TlGaSeTe [R3m] / HSEsol / calculated band-gap energy 0.4 eV
AlNO4 [P21], (100) surface, 3.9 Å film / PBE0@PBE / calculated band-gap energy 7.9 eV
ordered In₀.₅Ga₀.₅S [P6₃mc], free-standing 2D crystal, 3 monolayers / PBE+D3(BJ) / calculated band-gap energy 1.2 eV
potassium yttrium tetrafluoride (KYF₄) [R3̄m], (112̄0) face, film 6.0 angstroms in thickness / DFT (LDA) / calculated band-gap energy 6.4 eV
Ga₂AlPAs₂(100) [I4̄m2], film 7.9 angstroms in thickness / HSE06@PBE / calculated band-gap energy 1.8 eV
Tl2O [R-3m] / r²SCAN+D4 / calculated band-gap energy 0.9 eV
Ni₆AlSi [P4/mmm] / PW91 / calculated band-gap energy 0.0 eV
Cu₃In₂AlO₆(100) [C2/m], film 7.1 angstroms in thickness / DFT-PBE / calculated band-gap energy 0.2 eV
B1 sodium hydride(001), film 16.8 angstroms in thickness / HSE06@PBE / calculated band-gap energy 4.1 eV
CdZnSeTe(112̄0) [R3m], film 4.3 angstroms in thickness / HSE06@PBE / calculated band-gap energy 2.9 eV
Al₆SbPAs₄ [Cm] / HSE03 / calculated band-gap energy 1.8 eV
ordered Ge₀.₂₅Si₀.₇₅ [Imm2] / HSE06@PBE / calculated band-gap energy 0.9 eV
CoNiCu, (100)-oriented slab, approximately 12 Å in thickness, {0001}-oriented in the parent hexagonal frame, rhodium in place of the outermost cobalt / DFT-r2SCAN / calculated band-gap energy 0.0 eV
Ca₂Ag₇(001) [Cmcm], film 14.3 angstroms in thickness / SCAN / calculated band-gap energy 0.0 eV
LiCuS [P6₃/mmc] / revPBE+D3(BJ) / calculated band-gap energy 0.9 eV; vs lab value: LiCuS (phase not stated): optical gap = 2.0 eV (assuming indirect transition, sputtered film, optical transmission and reflection)
lutetium(III) fluoride (LuF₃) [P3̄m1], (101̄0) face, film 6.7 angstroms in thickness / HSE06@PBE / calculated band-gap energy 9.5 eV
ScSbSTe₂ [R3m], free-standing 2D crystal, 1L nanosheet / PBE+D3(BJ) / calculated band-gap energy 0.7 eV
α-quartz germanium(IV) oxide(0001) [P3₂21], film 15.2 angstroms in thickness / DFT-PBE / calculated band-gap energy 3.5 eV; vs lab value: bulk GeO2 (hexagonal, quartz type, P3121): band gap = 6.6 eV
yttrium trichloride (YCl₃) [P6₃/m] / GW (G₀W₀@PBE) / calculated band-gap energy 6.2 eV
phenacite-type trigermanium tetranitride / DFT-HSE06 / calculated band-gap energy 3.4 eV
AlBN₂(112̄0) [R3m], film 7.1 angstroms in thickness / HSE06@PBE / calculated band-gap energy 3.4 eV
GeSiN₂O [P2₁] / DFT-PBE / calculated band-gap energy 3.8 eV
Ca₃Cu₂O₄Cl₂(101) [I4/mmm], film 7.6 angstroms in thickness / DFT-PBE / calculated band-gap energy 0.0 eV; vs lab value: bulk Ca3Cu2O4Cl2 (I4/mmm): band gap = 1.4 eV (single crystal, 77 K, scanning tunnelling spectroscopy)
ordered Zr₀.₅Hf₀.₅C(101̄0) [R3̄m], film 5.7 angstroms in thickness / DFT-PBEsol / calculated band-gap energy 0.0 eV